First-principles data

We ran PBEsol on CsRb2NaF4 (Imm2) (remark: doubtful) and found that its harmonic mean of the directional hole effective masses is 4.107 m_0. When Na₃CuAgAuC₆ (Cm) is calculated with PBEsol, the me* is 0.31 m_0. When Pd₃Zn (Pm3̄m) ((001) plane strained biaxially by -1.5%) is calculated with LDA, the mean atomic volume is 13.8 Å^3/atom. When Mg₂AlB₆ (R3̄m) is calculated with PBEsol, the bulk modulus is 168 GPa. We ran optB88-vdW on MoRu2Ag (P4/mmm) and found that its DOS near EF (about ±0.2 eV) is 1.247 states/eV per atom and its mean carrier speed at the Fermi energy is 3.907 10⁵ m/s. In experiments on BaBiO3 (C2/m), the volume is 16.42 Å³/atom (diffraction). When BaBiO₃ (P1̄) is calculated with HSE06, the mean atomic volume is 16.4 Å^3/atom. We ran r²SCAN+rVV10 on Bi₂GeSb₂Te₇ (P3̄m1) and found that its mean atomic volume is 32.6 Å^3/atom. We ran HSE06 on ScZrRuFe (F4̄3m) ((001) plane strained biaxially by -1.5%) and found that its mean atomic volume is 15.7 Å^3/atom. When ZnNi₄AlP (P4/mmm) is calculated with PBEsol, the bulk modulus is 184 GPa. We ran PET-OMAD-S (machine-learned potential) on TiSi₃C₄ (P3m1) and found that its bulk modulus is 195 GPa. When NaScPb2O6 (R3) is calculated with MS2, the me* is 0.39 m_0. When WMo₂Cr (F4̄3m) ((001) plane strained biaxially by -0.75%) is calculated with PBEsol, the lowest optical phonon frequency at Γ (imaginary shown as negative) is 185.6 cm-1.